cubic inverse perovskite Sr₃GeO
functional: HSE06
mean atomic volume: 25.7 Å³ per atom
experiment: Sr3GeO (Pnma): volume = 25.73 Å³/atom (diffraction)

β-lead dioxide (space group P4₂/mnm), under biaxial strain of -1.2% in the (100) plane
functional: r²SCAN
mean atomic volume: 14.0 Å³ per atom
experiment: unstrained PbO2 (P42/mnm): volume = 13.88 Å³/atom (diffraction)

rubidium niobate (space group R3m)
functional: SevenNet-l3i5 (machine-learned potential)
mean atomic volume: 14.4 Å³ per atom
experiment: RbNbO3 (P-1): volume = 17.27 Å³/atom (diffraction)

cubic cesium cadmium chloride
functional: BLYP
mean atomic volume: 32.1 Å³ per atom
experiment: volume = 28.12 Å³/atom (diffraction)

Cs1 F1 H2 K2 (space group Immm)
functional: r²SCAN
mean atomic volume: 25.0 Å³ per atom

Au1 Ga1 Te2 (space group I4̄2d)
functional: HSE06
mean atomic volume: 29.9 Å³ per atom

Ag10 In1 Sn1 (space group C2/m)
functional: r²SCAN+SOC
mean atomic volume: 18.1 Å³ per atom

As3 Ba2 Fe2 Rh2 Sb1 (space group C2)
functional: r²SCAN+rVV10
mean atomic volume: 21.2 Å³ per atom

Al4 Cu1 Ti1 (space group P4/mmm)
functional: r²SCAN+SOC
mean atomic volume: 17.9 Å³ per atom

Ba2 Si1 Zn3 (space group P6̄m2)
functional: HISS+SOC
mean atomic volume: 28.3 Å³ per atom

In2Ga4NP4As (space group P1)
functional: LC-ωPBE
mean atomic volume: 19.6 Å³ per atom

ordered In₁.₅Al₀.₅Se₃ (space group R3), under biaxial strain of -1.5% in the (0001) plane
functional: r²SCAN
mean atomic volume: 24.0 Å³ per atom